Q: What does r²SCAN+rVV10 give for CrKO2 in No. 63?
A: The volume is 16.1 Å³ per atom.
Measurements on CrKO2 (R-3m) find a volume of 11.97 Å³/atom (diffraction).

Q: What does HSE06+D3 give for AlInRaTe4 in No. 82?
A: The volume is 36.0 Å³ per atom.

Q: What does vdW-DF3-opt2 give for HoPd4Au2Hg in I4/mmm?
A: The formation energy is -0.55 eV per atom.

Task: estimate the r²SCAN result for ThCN in No. 12 (no spin).
Answer: density 8.38 g/cm³ and cohesive energy 7.26 eV/atom

Q: What does r²SCAN give for TlPF6 in Fm-3m?
A: The volume is 21.8 Å³ per atom.
When TlPF6 (Pa-3) is measured, the volume is 15.64 Å³/atom (diffraction).

Task: estimate the r²SCAN result for LiNiO2 in C2/c.
Answer: formation energy -1.54 eV per atom
In experiments on LiNiO2 (R-3m), the formation enthalpy is -593.2 kJ/mol (powder, 298 K, high-temperature oxide melt drop solution calorimetry).

Task: estimate the r²SCAN result for PdCo5 in No. 189.
Answer: density 9.68 g/cm³, energy above competing phases 67 meV/atom, cohesive energy 4.56 eV/atom and states at Fermi level 0.84 per eV per atom

Task: estimate the r²SCAN result for BaSrCl4O4 in No. 31.
Answer: magnetic moment 0.00 μB per atom

Task: estimate the r²SCAN+rVV10 result for SnICl in No. 62.
Answer: density 5.12 g/cm³, energy above competing phases 21 meV/atom and cohesive energy 2.94 eV/atom

Q: What does r²SCAN+rVV10 give for MnSeI in Pmmn?
A: The magnetic moment is 1.33 μB per atom.

Task: estimate the r²SCAN result for Cu3SbSe3 in No. 148.
Answer: volume 21.7 Å³ per atom
Measurements on Cu3SbSe3 (Pnma) find a volume of 20.70 Å³/atom (diffraction).

Task: estimate the r²SCAN result for SnRh2Pa2 in No. 127.
Answer: density 12.42 g/cm³, cohesive energy 6.23 eV/atom and states at Fermi level 0.696 per eV per atom

Q: What does r²SCAN+U give for V2Rb7Cl4F7 in No. 139?
A: The largest atomic moment is 2.25 μB, the magnetisation is 0.00 T and the lead of parallel spins over the best other order is -17 meV per magnetic atom.

Task: estimate the r²SCAN result for V2Ni5O8F4 in No. 2.
Answer: largest atomic moment 1.66 μB, magnetisation 0.00 T and lead of parallel spins over the best other order -7 meV per magnetic atom

Q: What does r²SCAN give for delafossite TaCuN2 (no spin)?
A: The volume is 12.4 Å³ per atom.
In experiments on TaCuN2 (R-3m), the volume is 12.38 Å³/atom (293 K, diffraction).

Task: estimate the r²SCAN result for Sr2HfReO6 in I4/m.
Answer: volume 13.1 Å³ per atom

Task: estimate the r²SCAN result for FeMn3Sb4 in No. 194.
Answer: density 7.03 g/cm³, energy above competing phases 63 meV/atom, cohesive energy 3.18 eV/atom and states at Fermi level 0.59 per eV per atom

Task: estimate the r²SCAN result for MnNbO4 in P-421m.
Answer: largest atomic moment 3.31 μB, magnetisation 0.00 T and lead of parallel spins over the best other order -1.6 meV per magnetic atom

Q: What does r²SCAN+U give for LiNiAsO4 in Cmcm (element: Li)?
A: The energy above rivals once emptied of Li is 111 meV per atom.

Task: estimate the GGA-PBE result for Mn in P6/mmm.
Answer: formation energy 0.13 eV per atom
When Mn (β, P4332) is measured, the formation enthalpy is 2 kJ/mol (298 K).

Task: estimate the r²SCAN result for CoMoP2 in No. 194.
Answer: formation energy -0.62 eV per atom

Q: What does r²SCAN give for Ga4Co4Ge in No. 166?
A: The volume is 12.5 Å³ per atom.

Q: What does r²SCAN give for NiWSi in No. 189?
A: The density is 11.91 g/cm³, the cohesive energy is 6.07 eV/atom and the states at Fermi level is 0.71 per eV per atom.

Task: estimate the HSEsol result for Si2P2S in No. 36.
Answer: calculated band gap 2.19 eV

Task: estimate the HSE result for AgCsCl2 in No. 152.
Answer: calculated band gap 3.81 eV
As measured, AgCsCl2 (Cmcm) has an optical gap of 4.17 eV (powder, UV-vis spectrum).

Q: What does DD-r²SCANH with spin-orbit coupling give for YRb3Cl6 in No. 14?
A: The calculated band gap is 8.82 eV.

Q: What does G0W0@HSE06 give for ThPdCsCl7 in No. 6 (start: HSE06)?
A: The least direct gap by G0W0 from HSE06 is 4.38 eV and the excess of the least direct gap over the band gap by G0W0 from HSE06 is 0.07 eV.

Q: What does r²SCAN give for Tl8GdGe in No. 63 (remark: the magnetic order is undecided)?
A: The largest atomic moment is 7.13 μB, the magnetisation is 0.30 T, the size of the spin polarisation at Fermi level is 1 % and the lead of parallel spins over the best other order is 0.0 meV per magnetic atom.

Task: estimate the r²SCAN result for La6Sr2O11 in No. 12.
Answer: formation energy -3.47 eV per atom

Q: What does r²SCAN give for Ni4LuAs2 in No. 136?
A: The formation energy is -0.62 eV per atom.

Task: estimate the r²SCAN+rVV10 result for TaCsSe5 in No. 4.
Answer: volume 31.5 Å³ per atom

Q: What does r²SCAN give for Ba3In2P4 in C2/c?
A: The magnetic moment is 0.00 μB per atom.